DFT results

We ran PET-OMAD-S (machine-learned potential) on cesium magnesium chloride in P63/mmc and found that its mean atomic volume is 27.6 Å³/atom.
When Sn4As3 in R-3m is calculated with MACE-MPA-0 (machine-learned potential), the mean atomic volume is 25.6 Å³/atom. When Sn4As3 (R-3m) is measured, the volume is 24.76 Å³/atom (diffraction).
We ran PBE+D3(BJ) on BiSbSe3 in Cm and found that its mean atomic volume is 26.7 Å³/atom.
We ran PBEsol+D3(BJ) on InGaAl2O6 in R3 and found that its mean atomic volume is 9.7 Å³/atom.
We ran DFT (PBEsol) on Mg2Cd2S2TeSe in Cmm2 and found that its mean atomic volume is 26.8 Å³/atom.
We ran SevenNet-0 (machine-learned potential) on BiScSb2Se2Te4 in Pm and found that its mean atomic volume is 32.4 Å³/atom.
When CoNiZrTiO6 in R3 is calculated with DFT (PBEsol), the mean atomic volume is 10.5 Å³/atom.
When Ti2SiGe in C2/m is calculated with DFT (PBEsol), the mean atomic volume is 14.9 Å³/atom.